First-principles data

Calculations on a 2D sheet of monoclinic gallium monotelluride (C2/m) (2 monolayers) with PBE0@PBE yield a computed lowest direct bandgap of 2.650 eV. Experimentally, GaTe (C2/m) has a band gap of 1.67 eV (nanostructure, 4 layers, room-temperature photoluminescence peak).
Calculations on ordered Ga0.4Al0.6N (C2/m) with HSEsol yield a computed lowest direct bandgap of 4.165 eV. As measured, Ga0.4Al0.6N (alloy, wurtzite, P63mc) has a band gap of 4.72 eV (film, 295 K, optical transmission).